Computed values

According to B1WC, AgC2N3 in Pnma has a calculated band gap of 4.84 eV.

At the r2SCAN level, InBi in P4/nmm (remark: doubtful: it relaxed to a cell whose proportions differ from the given one's by over 8%; without LO-TO splitting) shows a highest zone-center phonon frequency of 136 cm-1.

According to PBEsol, TaMoAu2 in Pmmm has a Poisson's ratio (Hill average) of 0.344, a longitudinal speed of sound in a polycrystal of 4.438 km/s, a transverse speed of sound in a polycrystal of 2.162 km/s and an elastic Debye temperature of 284.9 K.

According to PBEsol, Cd5Se3Te2 in R3m (-0.75% uniaxial strain along [0001]) (remark: without LO-TO splitting) has a highest zone-center phonon frequency of 194 cm-1.

According to r2SCAN, lutetium pyrosilicate in C2/m, No. 12 (-3% biaxial strain in the (100) plane) has an energy relative to the unstrained cell of 15.76 meV/atom and a mean in-plane stress, positive in tension of -6.754 GPa.

According to r2SCAN, InAl2P2As in I-4m2 has a volume of 22.9 Å³/atom.

At the r2SCAN-L level, Be3Zn3Se5Te in P3m1, No. 156 shows a formation energy of -0.71 eV/atom.

According to r2SCAN, CsCaP in P4/nmm, No. 129 (+1% biaxial strain in the (001) plane, other dimensions held) has a calculated smallest direct gap of 2.140 eV.

At the r2SCAN+rVV10 level, PbGe2SeTe2 in P3m1 shows a volume of 28.0 Å³/atom.

At the B3PW91 level, CdInPSe in R3m shows a calculated band gap of 1.60 eV.

At the GW (G0W0 from r2SCAN) level, cadmium zirconate in Pnma, No. 62 shows a calculated band gap of 3.97 eV.

At the PBEsol level, LaRh2B2N in I4/mmm, No. 139 shows a volume of 12.3 Å³/atom.

According to r2SCAN, BaAu2P4 in Fddd, No. 70 has a volume of 23.3 Å³/atom. Experiment gives it a volume of 22.54 Å³/atom (293 K, diffraction).

According to r2SCAN, BaPt2In in R-3m, No. 166 (remark: doubtful) has a Drude plasma energy (along c) of 2.106 eV and a resistivity times mean free path, ρλ (along c) of 65.43 10⁻¹⁶ Ω m².

According to optB88-vdW, Ti4NbS5Se5 in P3m1, No. 156 (remark: doubtful: it includes the strain energy of another functional's geometry) has a formation energy of -1.27 eV/atom.

At the LDA level, AsSb3Se3Te3 in Pm shows a volume of 27.6 Å³/atom.

According to r2SCAN, Ca2BiTaO6 in R-3, No. 148 has a lattice constant a of 5.866 Å, a lattice constant c of 14.16 Å, a density of 6.684 g/cm³ and a mean distance to the nearest neighbour of 2.093 Å.

According to HSE06, CuAgGeS2Te in Cm (+1.5% biaxial strain in the (010) plane) has a calculated band gap of 1.16 eV.

At the PET-OMat-S (machine-learned potential) level, HfGe2SiO8 in I-4m2, No. 119 (remark: without LO-TO splitting) shows a highest zone-center phonon frequency of 936 cm-1.

At the r2SCAN level, Mo3Au2 in I4/mmm, No. 139 shows a lowest optical phonon at the zone centre (negative if imaginary) of 102.5 cm⁻¹.

According to PET-MAD-S 1.6 (machine-learned potential), NbZrTa2Ge2 in I4mm, No. 107 (remark: without LO-TO splitting) has a highest zone-center phonon frequency of 260 cm-1.

At the HSE06 level, Cd2HgZnSe4 in I-4, No. 82 shows a calculated band gap of 1.20 eV.

According to PBEsol, Ba2SrMg in P4/mmm, No. 123 (remark: without LO-TO splitting) has a highest zone-center phonon frequency of 162 cm-1.

According to evGW0@r2SCAN, vacancy-ordered double perovskite rubidium hexachlorostannate (-1% uniaxial strain along [001]) has a calculated band gap of 5.74 eV. As measured, unstrained Rb2SnCl6 (Fm-3m) has an optical gap of 4.42 eV (powder, diffuse reflectance).

According to PET-OMAD-S+D3(BJ) (machine-learned potential), wurtz-stannite Ag2CdSiS4 (+1.6% biaxial strain in the (010) plane) has a lowest optical phonon at the zone centre (negative if imaginary) of 32.73 cm⁻¹.

At the HSE06 level, HfZrSi in Ima2, No. 46 shows a calculated band gap of 0.00 eV.

According to PBEsol, Pb4ZnS3Se2 in I4mm, No. 107 (remark: without LO-TO splitting) has a highest zone-center phonon frequency of 242 cm-1.

At the MACE-MPA-0 (machine-learned potential) level, PtPd2Si2 in P4/mbm shows a shear modulus (Hill average) of 16.35 GPa, a Young's modulus (Hill average) of 47.51 GPa, an elastic constant C11 of 220.6 GPa, an elastic constant C12 of 186.9 GPa, an elastic constant C13 of 146.1 GPa and an elastic constant C33 of 171.3 GPa.

At the r2SCAN+rVV10 level, Pt2Si2S3O3 in Cm, No. 8 shows a formation energy of -1.21 eV/atom.

According to TM, Hf4AlPC2 in P-6m2, No. 187 has a calculated band gap of 0.00 eV.

At the rVV10 level, V3C2N in Immm, No. 71 (+1% biaxial strain in the (001) plane) shows a calculated band gap of 0.00 eV.

According to LDA, SrMg2H6 in P-31m, No. 162 has a volume of 12.3 Å³/atom.